Simulation summary

According to r2SCAN meta-GGA, the (112̄0) surface plane of trigonal AlBN₂ (space group P3m1) (7.1 Å thick) has a surface energy γ of 1.20 J/m².
At the DFT (PBEsol) level, HfTaRu2O8 (space group C2/m) (remark: doubtful) shows an average volume per atom of 11.3 Å3/atom.
According to WC, neutral Vac_K in cubic K₂O₃Sn₂ (28 atoms per supercell) (remark: doubtful) has a total magnetization of the cell of 0.481 Bohr magnetons and a highest spin moment of any atom of 0.045 Bohr magnetons.
At the r2SCAN+D3(BJ) level, neutral Vac_Se (site 1 of 7) in trigonal ordered MoS₀.₂₅Se₁.₇₅ (space group P3m1) (36-site supercell, all Δμ = 0 relative to the elemental phases) shows an E_f of 3.12 eV.
According to DFT (PBEsol), Zn incorporated on the B sublattice in BAl3P2As2 (space group No. 156) (1 in 4) has a substitution energy E_sub of -0.86 eV.
According to HSE06@PBE, the (010) surface plane of orthorhombic BeCd₂SSe₂ (space group Imm2) (6.1 Å thick) has an EA of 3.57 eV.
At the DFT (PBEsol) level, the (112̄0) surface plane of rhombohedral CdClNZn (space group R3m) (5.2 Å thick) shows an EA of 4.06 eV.
At the DFT (PBEsol) level, the (10-10) surface of InGaS3 (space group R32) (7.4 Å film) shows a calculated minimum direct band gap of 1.460 eV. In experiments on bulk InGaS3 (P61), the band gap is 2.73 eV (imaging spectroscopic ellipsometry).
At the DFT (PBE) level, Ru (space group Fm-3m) shows a density of states N(E) averaged over approximately E_F ± 0.2 eV of 1.113 states/eV per atom and a mean magnitude of the group velocity on the Fermi surface of 6.670 10⁵ m/s.
According to HSEsol, AlGa3Te2SeS (space group P3m1) has a calculated E_g of 1.17 eV.
At the DFT-LDA level, a neutral As vacancy (site 1 of 2) in Ga5P2As3 (space group Cm) (30-atom cell, from the pure elements) (remark: doubtful: it includes the strain energy of another functional's geometry) shows an E_f of 3.51 eV.
According to PBE+D3(BJ), an ultrathin sheet of monoclinic MoNbSe₄ (space group Cm) (1L nanosheet) has a mean nearest-neighbour distance of 2.552 Å, a thickness d from the bottommost to the topmost atom of 3.385 Å, an a-axis lattice constant of 3.361 Å and a unit-cell parameter b of 5.822 Å.